Computed values

formula	space group	case	method	calculated E_gap [eV]	observed
potassium platinum sulfide (K₂PtS₂)	Cmc2₁	-	evGW0@r2SCAN	2.96	-
As₂Ca₄ClI	R3̄m	-	mBEEF	2.10	-
Ti₃Pd intermetallic	I4/mmm	-	DFT-LDA	0.00	-
InGaAlPAs2	Cm	-	DFT-LDA	0.94	-
Pb₃SSeTe	P3m1	-	DFT (PBEsol)	0.53	-
Cd₄Hg₂S₃Se₂Te	C2	at p = 6 GPa	DSH+SOC	1.43	-
In2Al2AsSb3	P3m1	-	DFT-LDA	0.00	-
magnesium aluminum selenide (MgAl₂Se₄)	I4̄2m	-	HSE12	3.48	-
zincite (zinc oxide)	-	-	DFT-LDA	0.70	band gap 3.4 eV
Mg2Zn5O7	R3m	-	hybrid DFT (HSE06)	2.79	-
Ca₃GeO₈SiSr	C2	-	HISS	6.56	-
C₄Si₃W	Amm2	-3% (001) biaxial strain	hybrid DFT (HSE06)	0.00	-